Calculated properties

We ran PET-OMat-S (machine-learned potential) on tetragonal SnPd₅Mg in P4/mmm and found that its K_0 is 119 GPa.
When WC in Fm-3m is calculated with LDA, the K_0 is 403 GPa. Experiment gives WC (P-6m2) a bulk modulus of 397 GPa (powder, synchrotron XRD in a diamond anvil cell).
When cubic ZnUSr₂O₆ in Fm3̄m is calculated with r2SCAN, the K_0 is 130 GPa.
When tetragonal Sc₂Ba₂O₅ in P4/mmm is calculated with rigid-ion Morse (force field), the K_0 is 110 GPa.
When rhombohedral CdTe in R3̄m is calculated with r2SCAN+D3(BJ), the K_0 is 23 GPa. When CdTe (4-coordinated) is measured, the bulk modulus is 42 GPa.
When tetragonal Na₂HCl in P4/mmm is calculated with rVV10, the K_0 is 26 GPa.
We ran MACE-MPA-0 (machine-learned potential) on orthorhombic Be₃MgSeTe₃ in Amm2 and found that its K_0 is 56 GPa.
When tetragonal PdPt₄FeAs in P4/mmm is calculated with SevenNet-0 (machine-learned potential), the K_0 is 182 GPa.
We ran MACE-MPA-0 (machine-learned potential) on monoclinic Ta₂FeGaO₈ in Cm and found that its K_0 is 165 GPa.
We ran r2SCAN+rVV10 on trigonal SiP₄Se₇ in P3̄m1 and found that its K_0 is 45 GPa.
When hexagonal SnZr₄C₂Se in P6̄m2 is calculated with MACE-MPA-0 (machine-learned potential), the K_0 is 147 GPa.
We ran MACE-MPA-0 (machine-learned potential) on tetragonal Al₇MgSr₂ in P4̄m2 and found that its K_0 is 51 GPa.